Q: What does r2SCAN give for a neutral native Ag interstitial (Ag<sub>i</sub>) in NaLiAg<sub>2</sub>Cl<sub>4</sub> [No. 25] (32-atom supercell, referenced to the pure elements)?
A: The defect formation enthalpy ΔH<sub>f</sub> is 2.4 eV.

Q: What does PBE+D3(BJ) give for a nanosheet of alpha-tin(II) oxide (1 ML)?
A: The conduction band minimum below the vacuum level is 2.4 eV.
As measured, SnO (P4/nmm) has an electron affinity of 3.8 eV (printed film about 4 nm thick, UPS).

Q: What does HSE06 give for a nanosheet of BiSb<sub>5</sub>Se<sub>6</sub>Te<sub>3</sub> (remark: doubtful: it includes the strain energy of another functional's geometry)?
A: The alloy formation energy referenced to the corresponding Bi<sub>2</sub>Se<sub>2</sub>Te and Sb<sub>2</sub>Se<sub>2</sub>Te sheets is -1.465 meV per atom.

Q: What does PBEsol give for the MnP-type molybdenum monoarsenide (001) surface [No. 62] (12.8 Å thick layer)?
A: The γ<sub>surf</sub> is 2.1 J/m^2.

Q: What does PET-OMat-S (machine-learned potential) give for vacancy-ordered double perovskite dicesium tin hexaiodide?
A: The K<sub>0</sub> is 6 GPa.

Q: What does PBE give for the CsRbGa<sub>2</sub>S<sub>4</sub> (100) surface [No. 5] (14.1 Å thick layer)?
A: The calculated lowest direct bandgap is 2.728 eV.

Q: What does revPBE+D3(BJ) give for Sb substituting for Sn (site 1 of 5) in SnC [P3m1] (1 in 15) (remark: doubtful: it includes the strain energy of another functional's geometry)?
A: The substitution energy E<sub>sub</sub> is 1.7 eV.

Task: estimate the r²SCAN+rVV10 result for the TiPdSi<sub>2</sub> (100) surface [No. 31] (5.9 Å thick layer).
Answer: DOS near E<sub>F</sub> (about ±0.2 eV) 0.614 states/eV per atom

Q: What does LDA give for a film with its surfaces parallel to the (10-10) planes of CrTe (chromium(II) telluride) (with a thickness of about 10 Å)?
A: The E<sub>vac</sub> − E<sub>F</sub> is 4.7 eV.

Q: What does PBEsol give for WMoC [No. 14]?
A: The minimum nearest-neighbour distance is 2.087 Å.

Q: What does PBEsol give for Mg<sub>6</sub>Te<sub>5</sub>Se [No. 157]?
A: The cell volume per atom is 32 Å³/atom.

Task: estimate the PBE result for the GaAl<sub>2</sub>P<sub>3</sub> (100) surface [No. 119] (3.9 Å thick layer).
Answer: γ<sub>surf</sub> 0.7 J/m^2

Q: What does PBE+D3(BJ) give for Cl at the S position (Cl<sub>S</sub>) (site 1 of 5) in Sn<sub>3</sub>S<sub>5</sub>Se [No. 156] (1 of 20 replaced)?
A: The cell parameter a is 3.707 Å, the c is 17.65 Å, the mean dopant–neighbour distance over the 3 closest atoms is 2.758 Å and the change in average atomic volume is 0.761 %.

Task: estimate the HSE06@PBE result for AgBiS<sub>2</sub> (silver bismuth sulphide) [No. 166].
Answer: calculated width of the largest electronic gap close to E<sub>F</sub> 1.215 eV and calculated electronic gap between occupied and empty levels 1.215 eV
When AgBiS2 (alloy, Fm-3m) is measured, the band gap is 0.79 eV (photothermal deflection spectroscopy).

Task: estimate the r²SCAN+rVV10 result for a (100)-oriented surface of OsO<sub>2</sub> (osmium(IV) oxide) [No. 136] (11.2 Å thick layer).
Answer: E<sub>vac</sub> − E<sub>F</sub> 5.5 eV

Q: What does LDA give for the InAlN<sub>2</sub> (010) surface [No. 26] (11.6 Å thick layer)?
A: The conduction band minimum below the vacuum level is 4.6 eV.